Computed values

Q: What does DFT-PBEsol give for MoO$_3$ (molybdic oxide) in P6$_3$22?
A: The theoretical min. direct gap is 0.703 eV.
When MoO3 (orthorhombic alpha-MoO3, Pnma) is measured, the smallest direct gap is 3.2 eV (nanostructure, diffuse reflectance spectroscopy).

Q: What does optPBE-vdW give for Ga1 Ge1 P1 in P3m1?
A: The volume is 22 Å³ per atom.

Q: What does DFT-r2SCAN give for ZrAl3-type Pd$_3$In in I4/mmm (uniaxially strained by -1% along [001])?
A: The average DOS within approximately ±0.2 eV of the Fermi level is 0.301 states/eV per atom, the ΔE vs. the undeformed cell is 0.352 meV/atom and the uniaxial normal stress (compression negative) is -0.714 GPa.

Q: What does r2SCAN+D3(BJ) give for 3R-indium(II) selenide?
A: The a is 4.023 Å, the c-axis length is 25.31 Å, the density is 5.442 g/cm^3, the average nearest-neighbor distance is 2.645 Å, the shortest In nearest-neighbour distance is 2.644 Å and the longest In–neighbour distance in the first coordination sphere is 2.787 Å.
As measured, it has a = 4 Å (rhombohedral, X-ray diffraction) and a density of 5.53 g/cm³ (rhombohedral).

Q: What does TASK give for As1 In1 Se1 Sn1 in P3m1?
A: The conduction-band effective mass is 0.13 mₑ.

Task: estimate the GAM result for HfMoNiSi2 in I-4m2.
Answer: lowest optical phonon frequency at Γ (imaginary shown as negative) 121.8 cm-1

Task: estimate the DFT-HSE06 result for Co1 In2 Sc3 in P4/mmm.
Answer: volume 20 Å³ per atom

Task: estimate the DFT-r2SCAN result for TiAlC2 in P3m1 (on the lattice of WAlC2) (remark: doubtful: two programs disagree under PBEsol).
Answer: average DOS within approximately ±0.2 eV of the Fermi level 0.602 states/eV per atom, largest local magnetic moment (spin contribution) 0.444 μ_B, Drude ħω_p (rms average over x, y and z) 2.075 eV, unscreened plasma energy in the basal plane 2.199 eV, c-axis Drude plasma frequency 1.802 eV and ρ$_{0λ}$ averaged over transport directions 22.93 10⁻¹⁶ Ω m²

Task: estimate the DFT-PBEsol result for ordered Ge$_{0.5}$Si$_{0.5}$O$_2$ in Cmmm ((001) plane strained biaxially by +2%, remaining dimensions unchanged).
Answer: ΔE vs. the undeformed cell 10.15 meV/atom and ⟨σ$_∥$⟩ (tension positive) 9.403 GPa

Q: What does DFT-PBEsol give for ordered Ba$_{0.75}$Sr$_{0.25}$ in P4/mmm (remark: doubtful: the average over energy may be far from the value at the Fermi level itself, and can even change the other way)?
A: The average DOS within approximately ±0.2 eV of the Fermi level is 1.240 states/eV per atom.

Q: What does DFT-PBEsol give for Ag2 Co1 Cu1 N2 Pb4 in I4/mmm?
A: The enthalpy of formation is 0.3 eV atom⁻¹.

Q: What does DFT-PBEsol give for Al1 Ba1 Ga1 Se4 in Ama2 (uniaxially strained by +1.5% along [001])?
A: The volume is 28 Å³ per atom.

Task: estimate the M06 result for ordered Sr$_{0.25}$Ba$_{0.75}$S in Cmmm.
Answer: theoretical band gap 3.9 eV

Task: estimate the DFT-HSE06 result for Si2 Y2 Zn1 in Immm.
Answer: lowest optical phonon frequency at Γ (imaginary shown as negative) 88.95 cm-1

Q: What does DFT-PBEsol give for Ca1 Cd1 O8 Sn3 in Cm (fixed SrCaSn$_3$O$_8$ cell)?
A: The theoretical min. direct gap is 1.812 eV.

Task: estimate the HSE12 result for Cd1 Ir3 in Imm2.
Answer: theoretical band gap 0.0 eV

Task: estimate the DFT-PBEsol result for Co1 Mg2 Sn1 in P6$_3$/mmc (+2% strain along the [11$\bar{2}$0] axis, no transverse cell relaxation) (remark: without LO-TO splitting).
Answer: highest Γ-point phonon frequency 282 cm-1

Task: estimate the HISS result for 2H-WSe2 in P63/mmc (+3.6% shear strain between [11-20] and [1-100]).
Answer: theoretical band gap 1.6 eV
Experiment gives unstrained WSe2 (2H, P63/mmc) a band gap of 1.3 eV (time-resolved ARPES).

Q: What does DFT-HSE06 give for Al5 Ru1 in P$\bar{3}$m1 (remark: without LO-TO splitting)?
A: The highest Γ-point phonon frequency is 352 cm-1.

Q: What does DFT-HSE06 give for Cu2ZnICl3 in Cm?
A: The enthalpy of formation is -0.8 eV atom⁻¹.

Task: estimate the optB88-vdW result for S3 Se1 Sn1 Zr1 in P3m1.
Answer: volume 24 Å³ per atom

Q: What does DFT (LDA) give for Cd1 I4 Li2 in P$\bar{4}$2m?
A: The static dielectric constant is 6.

Q: What does DFT-PBEsol give for Ag4 Ca1 P2 in Cmmm (+0.8% (001) biaxial strain)?
A: The theoretical band gap is 0.0 eV.

Task: estimate the MACE-MPA-0+D3(BJ) (machine-learned potential) result for F6 Ni1 Sr1 in R$\bar{3}$m (-3% (11$\bar{2}$0) biaxial strain).
Answer: ΔE vs. the undeformed cell 7.797 meV/atom and ⟨σ$_∥$⟩ (tension positive) -3.456 GPa